rev-vdW-DF2 run on Ba2CaIn2Sb4 [C2/m], (010) surface, 5.1 Å film finished: electron affinity (EA) = 3.59 eV
DFT (PBEsol) run on MnAl6 [Cmcm] finished: density of states within about 0.4 eV of the Fermi energy = 0.336 states/eV per atom
PET-OMAD-S (machine-learned potential) run on (1 1 0)-oriented CaAg2In surface [Fm-3m], 4.9 Å thin film finished: surface energy = 0.62 J/m2
r2SCAN meta-GGA run on InGaN2 [Pc], C substitutional on N (site 3 of 4), sublattice concentration 1/16 finished: lattice constant a = 6.464 Å, lattice parameter b = 5.812 Å, unit-cell parameter c = 6.405 Å, doped-site bond distance d_avg, averaged over the 4 nearest neighbours = 2.083 Å, relative variation of the volume per atom = 0.629 %
r2SCAN+D3(BJ) run on ZrSe2I2 [C2/m] finished: calculated bandgap energy = 1.40 eV
DFT (PBEsol) run on Mg3WN3 [Cmcm] finished: density of states within about 0.4 eV of the Fermi energy = 0.061 states/eV per atom
DFT-LDA run on (0 1 0)-oriented Ag2PdF4 surface [P21/c], 8.7 Å thin film (remark: doubtful: it includes the strain energy of another functional's geometry) finished: surface energy = 0.66 J/m2
HSE12s run on (0 0 1)-oriented AuBiTe surface [P213], 10.3 Å thin film finished: electron affinity (EA) = 4.35 eV
r2SCAN+SOC run on (11-20)-oriented Ru6Pt surface [R-3m], 6.7 Å thin film (remark: doubtful: it includes the strain energy of another functional's geometry) finished: surface energy = 2.85 J/m2
SG4 run on Nb2Mo2CN3 [P2/m], O substitutional on N (site 2 of 3), sublattice concentration 1/12 finished: density of states within about 0.4 eV of the Fermi energy = 0.343 states/eV per atom
r2SCAN meta-GGA run on Mo2Cr3C2 [C2/m] finished: incompressibility = 319 GPa
HSE06 hybrid DFT run on Au2Ag7 [P-31m] finished: E_f = -0.03 eV/atom
DFT (PBEsol) run on Y3Ni8Ag [R3m], Sr substitutional on Y (next to 12 Ni and 4 Y), sublattice concentration 1/9 finished: substitution energy E_sub = 1.61 eV
optB88-vdW run on WPt6Ag [P4/mmm], neutral W vacancy defect, 32-atom cell, chemical potentials of the pure elements (remark: doubtful: it includes the strain energy of another functional's geometry) finished: defect formation energy = 1.48 eV
PET-OMat-S (machine-learned potential) run on (1 0 0)-oriented Ag2ZnIn surface [I4/mmm], 8.3 Å thin film finished: surface energy = 0.65 J/m2
r2SCAN+D3(BJ)-ATM run on Y2PdGa7 [P4mm], neutral H in an interstitial position, 30-atom host supercell finished: density of states within about 0.4 eV of the Fermi energy = 0.264 states/eV per atom
HSE06 hybrid DFT run on Rb2CaCdF6 [Fm-3m], Al substitutional on Cd, sublattice concentration 1/4 finished: calculated widest band gap in the vicinity of the Fermi level = 6.991 eV, calculated electronic gap between occupied and empty levels = 0.000 eV
r2SCAN meta-GGA run on Ga7P3Sb4 [Cm], Cd substitutional on Ga (site 1 of 7), sublattice concentration 1/21 finished: substitution energy E_sub = 0.85 eV
DFT (PBEsol) run on chalcopyrite silver thioaluminate, Sn substitutional on S, x_Sn = 12.5% finished: calculated widest band gap in the vicinity of the Fermi level = 0.651 eV, calculated electronic gap between occupied and empty levels = 0.651 eV; vs lab value: undoped AgAlS2 (I-42d): band gap = 3.13 eV (single crystal, room-temperature gap)
r2SCAN meta-GGA run on In5Al2As7 [P1], Cd substitutional on Al (site 2 of 2), sublattice concentration 1/4 finished: lattice constant a = 4.245 Å, lattice parameter b = 7.345 Å, unit-cell parameter c = 12.78 Å, doped-site bond distance d_avg, averaged over the 4 nearest neighbours = 2.625 Å, relative variation of the volume per atom = 1.459 %
r2SCAN meta-GGA run on Chevrel-phase Mo3Se4, Au substitutional on Mo, sublattice concentration 1/12 finished: lattice constant a = 9.811 Å, unit-cell parameter c = 11.15 Å, doped-site bond distance d_avg, averaged over the 9 nearest neighbours = 2.748 Å, relative variation of the volume per atom = -1.449 %
PBEsol+SOC run on CaY2Te3 [P-3m1], neutral Te vacancy (next to 6 Y), 24-atom cell finished: density of states within about 0.4 eV of the Fermi energy = 0.496 states/eV per atom
LMBJ run on Cd2SeTe [I-42d] finished: calculated widest band gap in the vicinity of the Fermi level = 1.730 eV, calculated electronic gap between occupied and empty levels = 1.730 eV
PET-OMAD-S+D3(BJ) (machine-learned potential) run on Ga2TeS [C2/m], 2D slab, layer number N = 1 finished: E_f = -0.37 eV/atom
PET-OMat-S (machine-learned potential) run on TiMnRhGe [F-43m], (110) surface, 10.5 Å film finished: surface energy = 1.80 J/m2
r2SCAN+rVV10 run on HfNbSeTe3 [Pm] finished: density of states within about 0.4 eV of the Fermi energy = 0.475 states/eV per atom
optB86b-vdW run on (1 0 0)-oriented Mg4PtCu surface [I422], 12.8 Å thin film (remark: doubtful) finished: density of states within about 0.2 eV of the Fermi energy = 0.353 states/eV per atom
r2SCAN+D3(BJ)+SOC run on Mg2YSnN [P4/mmm], neutral C in an interstitial position, 30-atom host supercell finished: density of states within about 0.4 eV of the Fermi energy = 0.094 states/eV per atom
PBEsol+DMFT run on Zr2CrIr2CuAl2 [P-4m2] finished: largest local d moment surviving at long times in the paramagnet = 2.878 μB, largest equal-time local magnetic moment of any d shell = 3.261 μB
HSE06 hybrid DFT run on V2O3 [C2/m], (100) surface, 9.9 Å film (remark: doubtful: it includes the strain energy of another functional's geometry) finished: surface energy = 1.15 J/m2
r2SCAN meta-GGA run on Ba3Sb2P [P-62m], Sn substitutional on Sb, x_Sn = 25% finished: net magnetic moment of the simulation cell (spin only) = 1 μB, largest on-site spin moment = 0.232 μB
DFT (PBEsol) run on (11-20)-oriented Sc2Pd3Sn2 surface [R3m], 11.3 Å thin film finished: work function φ = 4.01 eV